LuYTa2O8 [C2] by RPBE -> computed E_g^dir 4.204 eV
Cd2SeTe [P3m1] by DFT (PBEsol) -> incompressibility 46 GPa
PdNi3Si8 [#123] by DFT (PBE) -> ρ_calc 4.948 g cm⁻³, mean nearest-neighbour distance 2.377 Å, lattice parameter a 3.847 Å, cell length c 11.50 Å, average distance from the Pd site to its 8 nearest neighbors 2.521 Å
Si5C4Ge [I-4] by DFT (PBE) -> lattice parameter a 7.272 Å, cell length c 4.625 Å, ρ_calc 3.546 g cm⁻³, mean nearest-neighbour distance 1.960 Å, shortest bond length from Ge to its first coordination sphere 2.270 Å, longest Ge–neighbour distance in the first coordination sphere 2.270 Å
MoAg [#166] by PW91 -> density of electronic states g(E) within roughly 0.2 eV on either side of the Fermi level 0.727 states/eV per atom
RuCoNiSi6 [#156] by DFT (PBEsol) -> lattice parameter a 3.818 Å, cell length c 9.588 Å, ρ_calc 5.311 g cm⁻³, mean nearest-neighbour distance 2.318 Å
Sc3InAlN5 [#160] by PET-OMat-S (machine-learned potential) -> elastic stiffness coefficient c44 97.93 GPa, VRH Poisson's ratio 0.256, isotropic aggregate V_P 8.221 km s⁻¹, S-wave velocity of the polycrystalline material 4.711 km s⁻¹, Θ_D (elastic) 696.1 K
LiVI4, 2D slab by AM05 (remark: not the ground state) -> vacuum work function 5.2 eV
Ba2HfZrO6 [P4/mmm] by HSE06@PBE -> computed E_gap 5.2 eV
lanthanum yttrium oxide (LaYO3) [#167], at 3 gigapascals by DFT (PBEsol) -> atomic volume 15 Å³/atom
Mo2S3Se [#156] by WC -> computed E_g^dir 1.329 eV
TiCu [#187] by DFT (PBE) -> atomic volume 15 Å³/atom; vs lab value: TiCu (P4/mmm): volume 14.08 Å³/atom (diffraction)